Computed values

Mg4Zr5Ni6 [Amm2, No. 38] by PBEsol, fully quasi-harmonic => average linear CTE at 300 K from full quasi-harmonic PBEsol calculations 11.1 ppm/K
lead fluorobromide [C2/m, No. 12] by r²SCAN => ρ_calc 6.47 g/cm3, E_hull (compound itself excluded from the hull) 47 meV atom⁻¹, E_coh per atom 3.49 eV atom⁻¹
KNaAl2S4 [P21, No. 4], start: r²SCAN by G0W0 from r2SCAN => minimum direct band gap Eg (G0W0 on r2SCAN) 5.62 eV, r2SCAN-based G0W0 direct–fundamental gap difference 0.01 eV
Cu2ZnB2S5 [C2, No. 5] by HSE => volume 17.2 Å^3/atom
K2Pt [Fm-3m, No. 225] by r2SCAN+rVV10 => ρ_calc 4.35 g/cm3, E_hull (compound itself excluded from the hull) 183 meV atom⁻¹, E_coh per atom 2.61 eV atom⁻¹
BaNiGe3 [I4mm, No. 107] by r²SCAN => volume 20.3 Å^3/atom
Fe2TiO4 [I41/a] by r2SCAN+U => volume 11.1 Å^3/atom [expt.: Fe2TiO4 (Fd-3m): volume 11.14 Å³/atom (diffraction)]
NiPt5Cu4 [P42, No. 77] by GGA-PBE => net magnetization 0.11 μ_B/atom
NpIr2Si2 [P4/nmm, No. 129] by r²SCAN => largest atom-resolved magnetic moment 3.58 μ_B, magnetisation μ0M 0.00 T, absolute DOS spin polarization at EF 0.0 %, energy by which FM order is favored over the best competing order -19.5 meV per magnetic atom
GdAgAu [Pnma, No. 62] by r²SCAN => compression modulus 91 GPa
Ce2Mn2Cu6Zn9 [R-3m, No. 166] by r²SCAN => volume 15.3 Å^3/atom
neptunium trihydride [P63/mmc, No. 194] by r²SCAN => ρ_calc 9.66 g/cm3, E_hull (compound itself excluded from the hull) 74 meV atom⁻¹, E_coh per atom 3.40 eV atom⁻¹ [expt.: NpH3 (trigonal, P-3c1): density 9.64 g/cm³]
CaZrGeO5 [P-1, No. 2] by GGA-PBE => ΔEf -2.72 eV atom⁻¹
copper aluminum ditelluride [I-42d, No. 122] by HSE06 with spin-orbit coupling => HSE06 spin splitting at the conduction band minimum 23 meV, valley splitting at the valence band maximum (HSE06) 0.000 meV, offset of the smallest direct gap above the band gap from the HSE06 hybrid functional with spin-orbit interaction 0.02 eV
RhZn2 [Cmcm, No. 63], compare: elements by BEEF-vdW => BEEF-vdW formation energy -0.383 eV atom⁻¹, Bayesian error estimate for the energy of formation (BEEF-vdW) 0.042 eV atom⁻¹
MnCo2Te [Fm-3m] by r²SCAN => volume 13.9 Å^3/atom